Computed values

Task: estimate the DFT (r2SCAN) result for CoPd2Ni (Pmm2).
Answer: net spin moment 0.86 μB/atom

Task: estimate the DFT (LDA) result for Fe₂Co₃Cu₃ (P4mm, #99) (+3.6% biaxial strain in the (001) plane).
Answer: net spin moment 1.23 μB/atom

Task: estimate the DFT-PBE result for CrMn3O8 (C2/m) (+1.6% uniaxial strain along [001], other dimensions held).
Answer: net spin moment 0.09 μB/atom

Q: What does PBE+D3(BJ) give for VHf₃S₄Se₄ (P3̄m1, #164)?
A: The net spin moment is 0.09 μB/atom.

Q: What does hybrid DFT (HSE06) give for Cs₂LiCoF₆ (R3̄m, #166) (+2% biaxial strain in the (0001) plane)?
A: The net spin moment is 0.40 μB/atom.

Q: What does PW91 give for rutile-type chromium(IV) oxide (started as Pnnm)?
A: The net spin moment is 0.67 μB/atom.
Experiment gives it a saturation moment per atom of 0.677 μB (0 K).

Q: What does DFT-PBE give for Fe₃CoB₄ (Pm, #6)?
A: The net spin moment is 0.41 μB/atom.

Q: What does DFT-PBEsol give for La₃TiAl₂O₉ (P4/mmm, #123)?
A: The net spin moment is 0.05 μB/atom.

Q: What does DFT-PBEsol give for iron palladium (R3̄m, #166)?
A: The net spin moment is 1.60 μB/atom.
Experimentally, Fe0.5Pd0.5 (alloy, Fm-3m) has a saturation moment per atom of 1.604 μB.

Task: estimate the DFT-PBE result for Mo2Co21C6 (Fm-3m).
Answer: net spin moment 0.59 μB/atom

Task: estimate the PBE+D3(BJ) result for VBr2 (P-3m1) (remark: not the ground state).
Answer: net spin moment 1.00 μB/atom

Task: estimate the DFT (r2SCAN) result for Bi2RuScO6 (P4/mmm) (at 8 GPa).
Answer: net spin moment 0.13 μB/atom

Task: estimate the DFT-PBEsol result for Li2NiIn (F-43m) (on the lattice of Li2PdIn).
Answer: net spin moment 0.00 μB/atom

Task: estimate the DFT-PBE result for Fe2Pt3Ni3 (Cmmm) (at 15 GPa).
Answer: net spin moment 1.17 μB/atom

Task: estimate the DFT (LDA) result for MnRu (Pm3̄m, #221).
Answer: net spin moment 1.50 μB/atom

Task: estimate the SCAN result for EuSrSeTe (R3m, #160) (-4.5% uniaxial strain along [0001]).
Answer: net spin moment 1.75 μB/atom